DFT results

When trigonal lanthanum yttrium oxide (P3m1) (+1.2% uniaxial strain along [1-100]) is calculated with HSE06@PBE, the computed E_g (direct) is 6.316 eV.

We ran BLYP on cubic TiZrBa2O6 (Fm-3m) and found that its computed E_g (direct) is 2.212 eV.

When hexagonal Mo3WTe8 (P-6m2) is calculated with HSE06@PBE, the computed E_g (direct) is 1.475 eV.

We ran DFT-PBE on PbZrO3 (P4mm) and found that its computed E_g (direct) is 2.599 eV.

When cubic MgN2O6 (Pa-3) is calculated with DFT-PBEsol, the computed E_g (direct) is 3.846 eV.

When hexagonal Ga2SeS (P-6m2) is calculated with PBE+D3(BJ), the computed E_g (direct) is 0.992 eV.

When a two-dimensional (2D) nanosheet of antimony sulfide (+1% biaxial strain in its plane) is calculated with DFT (LDA), the computed E_g (direct) is 0.940 eV.

When Mo3WS8 (Imm2) (+1% biaxial strain in the (010) plane) is calculated with DFT (LDA), the computed E_g (direct) is 1.383 eV.

We ran DFT-PBEsol on monoclinic ZrZnY2O6 (P2_1/c) and found that its computed E_g (direct) is 2.756 eV.

When NaScZr2O6 (Pmm2) is calculated with DFT-PBEsol, the computed E_g (direct) is 3.332 eV.

When cubic perovskite CaHfO3 (Pm-3m) (at 12 GPa) is calculated with HSE06@PBE, the computed E_g (direct) is 5.939 eV.

We ran HSEsol on trigonal ZrHfS4 (P-3m1) (+1.6% biaxial strain in the (0001) plane, other dimensions held) and found that its computed E_g (direct) is 2.173 eV.

We ran PBE0@PBE on monoclinic AlAuSSe (Cc) and found that its computed E_g (direct) is 3.415 eV.

We ran DFT (LDA) on 2H-copper gallium oxide (P6_3/mmc) (+1.6% biaxial strain in the (0001) plane) and found that its computed E_g (direct) is 1.680 eV. Experimentally, CuGaO2 (Pna21) has an optical gap of 1.47 eV (at an unstated temperature, by diffuse reflectance, on a powder).

When 1T-SnSe2 (P-3m1) (-0.75% uniaxial strain along [1-100]) is calculated with HSE06@PBE, the computed E_g (direct) is 1.544 eV. Experimentally, unstrained SnSe2 (CdI2 type, P-3m1) has a smallest direct gap of 1.97 eV (single crystal, 77 K, allowed direct transitions, optical absorption edge).

We ran DFT-PBEsol on tetragonal VTa3O10 (P4mm) (on the lattice of Ta3NbO10) (remark: doubtful: the gap is so narrow that the bands may be crossed or inverted) and found that its computed E_g (direct) is 0.128 eV.

When trigonal CuLi2Cl3 (P-3m1) (at 6 GPa) is calculated with PBEsol0, the computed E_g (direct) is 5.773 eV.

When orthorhombic selenium(IV) oxide (Pmc2_1) (+2% biaxial strain in the (001) plane, other dimensions held) is calculated with HSE06@PBE (remark: doubtful: the step to a band edge, which was taken from another method's bands, may not hold here), the computed E_g (direct) is 5.054 eV.

We ran HSE06@PBE on baddeleyite (zirconium dioxide) (at 8 GPa) and found that its computed E_g (direct) is 6.104 eV. Experiment gives ZrO2 (monoclinic, P21/c) at ambient pressure a smallest direct gap of 5.3 eV (electron energy loss spectroscopy).

We ran HSE06@PBE on trigonal GaInS2 (P-3m1) and found that its computed E_g (direct) is 1.791 eV.

We ran DFT-r2SCAN on hexagonal BiCa2H (P-6m2) (at 6 GPa) and found that its computed E_g (direct) is 1.959 eV.

When matlockite-type lanthanum oxychloride (+1.5% biaxial strain in the (001) plane) is calculated with AM05, the computed E_g (direct) is 4.270 eV.

We ran DFT-HSE06 on In4Al2B2Sb3As5 (Amm2) and found that its computed E_g (direct) is 0.477 eV.

When tetragonal Al3YLa2O9 (P4/mmm) is calculated with PBE0+D3(BJ), the computed E_g (direct) is 5.760 eV.